DFT results

| Compound | Space group | Case | Method | Remark | Result | measured |
|---|---|---|---|---|---|---|
| Pd₂CrO₆ | C2/m | two-dimensional (2D) nanosheet, 2 layers | N12 | - | total magnetic moment per atom 0.22 μ_B/atom | - |
| PdCo₄Se₈ | I4̄m2 | Zn replacing Co, 1 in 8 | r2SCAN meta-GGA | - | cell parameter a 7.101 Å; lattice parameter c 10.06 Å; mean dopant-site bond length (CN = 6) 2.577 Å; change in cell volume per atom 2.169 % | - |
| MoSi2-type AlAu₂ | I4/mmm | Ge replacing Al, 1 in 16 | MS-B86bl | doubtful: it includes the strain energy of another functional's geometry | substitutional energy 1.51 eV | - |
| Nb₃Ta₂Ge | Cmmm | - | r2SCAN meta-GGA | - | V/N 17.5 Å³/atom | - |
| Ni₇MnMg₄ | C222₁ | middle pair | HSE06 hybrid DFT | doubtful | spin polarisation near the Fermi level -11.14 %; net spin magnetization integrated over the cell 15.03 μB | - |
| tetragonal HfO₂ | - | (101) surface, 5.8 Å film | HISS+SOC | - | theoretical minimum direct band gap 6.989 eV | bulk HfO2 (monoclinic, P21/c): smallest direct gap 5.61 eV (powder, 300 K, diffuse reflectance) |
| AlAg₂Ti | P4/mmm | (110) surface, 6.3 Å film | r2SCAN+rVV10 | - | total magnetic moment per atom 0.38 μ_B/atom | - |
| Ca₄Sr₃ | I4/mmm | - | WC | - | lowest Γ-point phonon frequency excluding acoustic modes (imaginary reported as negative) 50.83 cm^-1 | - |